ZrSc2N3 in Immm, -1% uniaxial strain along [010]; r2SCAN meta-GGA (remark: without LO-TO splitting); highest zone-center phonon frequency: 552 cm⁻¹
GaAl3P2As2 in Amm2, +1.6% uniaxial strain along [100]; DFT (PBEsol) (remark: without LO-TO splitting); highest zone-center phonon frequency: 417 cm⁻¹
Ag4ScY in C2/m, +1.5% biaxial strain in the (010) plane; DFT (PBEsol) (remark: without LO-TO splitting); highest zone-center phonon frequency: 219 cm⁻¹
Ti2Te in P63/mmc; DFT (PBEsol) (remark: without LO-TO splitting); highest zone-center phonon frequency: 321 cm⁻¹
Cs3TeO3F3 in R3; SevenNet-l3i5 (machine-learned potential) (remark: without LO-TO splitting); highest zone-center phonon frequency: 734 cm⁻¹
LaAlSb2S6 in R3m; HSE06+D3(BJ) (remark: without LO-TO splitting); highest zone-center phonon frequency: 360 cm⁻¹
anti-CdI2-type Ti2O in P-3m1, +1.5% shear strain between [11-20] and [1-100]; DFT (PBEsol) (remark: without LO-TO splitting); highest zone-center phonon frequency: 507 cm⁻¹
Ac2Lu2Te5S in Cm; BEEF-vdW (remark: without LO-TO splitting); highest zone-center phonon frequency: 203 cm⁻¹
InRh2Ba in R-3m; PET-OMAD-S (machine-learned potential) (remark: without LO-TO splitting); highest zone-center phonon frequency: 217 cm⁻¹
alpha-Sn in Fd-3m, +1% biaxial strain in the (110) plane; GFN1-xTB (tight binding) (remark: without LO-TO splitting); highest zone-center phonon frequency: 213 cm⁻¹ [measured: Sn (diamond cubic (alpha-Sn), Fd-3m): highest zone-centre phonon 198 cm⁻¹ (film, 300 K, Raman spectroscopy)]
D022 Al3V, +1% biaxial strain in the (110) plane; DFT (PBEsol) (remark: without LO-TO splitting); highest zone-center phonon frequency: 395 cm⁻¹
SrRaSTe in R3m; optPBE-vdW (remark: without LO-TO splitting); highest zone-center phonon frequency: 175 cm⁻¹
CdRb2F2Cl2 in I4/mmm; SevenNet-0 (machine-learned potential) (remark: without LO-TO splitting); highest zone-center phonon frequency: 293 cm⁻¹
NbCuO3 in C2/m, -1% biaxial strain in the (001) plane; MACE-MPA-0+D3(BJ) (machine-learned potential) (remark: without LO-TO splitting); highest zone-center phonon frequency: 859 cm⁻¹
Ag3Cu3NbTa in P4mm; DFT (PBEsol) (remark: without LO-TO splitting); highest zone-center phonon frequency: 237 cm⁻¹
Zn4OTe3 in P-43m, -1.5% biaxial strain in the (001) plane; PET-OMAD-S (machine-learned potential) (remark: without LO-TO splitting); highest zone-center phonon frequency: 355 cm⁻¹